1. chalcopyrite silver selenogallate: revTPSS a-axis lattice constant 6.010 Å, lattice constant c 11.033 Å [expt.: a = 5.973, c = 10.85 Å (chalcopyrite)]
2. NdAlGe [No. 109]: B3LYP a-axis lattice constant 4.321 Å, lattice constant c 14.720 Å [expt.: a = 4.236, c = 14.657 Å (LaPtSi-type tetragonal, 300 K, powder XRD)]
3. rock-salt RbI [Fm-3m]: PET-MAD, Reuss's bound at 300 K, on a structure that the potential relaxed and DFT didn't bulk modulus K 9 GPa [expt.: bulk modulus 10.6 GPa (300 K)]
4. cubic rubidium tetrahydridoborate [No. 216]: RPBE cell volume per atom 16.2 A^3/atom